DFT results

Compound & Space group & Case & Method & Result & lab value \\
\hline
Ca$_2$AuNi$_3$Ge$_4$ & P-4m2, tetragonal & - & DFT-r2SCAN & average DOS within approximately ±0.4 eV of the Fermi level 0.490 states/eV per atom & - \\
AgO & P4$_2$/mmc, tetragonal & - & DFT-HSE06 & mean atomic volume 14.6 Å³/atom & AgO (C2/c): volume = 13.33 Å³/atom (diffraction) \\
MoCr4 & I4/m & (100) surface, 16.1 Å film & r²SCAN+rVV10 & average DOS within approximately ±0.2 eV of the Fermi level 0.785 states/eV per atom & - \\
Mg5Se2S2Te & Cm & - & PET-OMAD-S (machine-learned potential) & bulk modulus K 64 GPa & - \\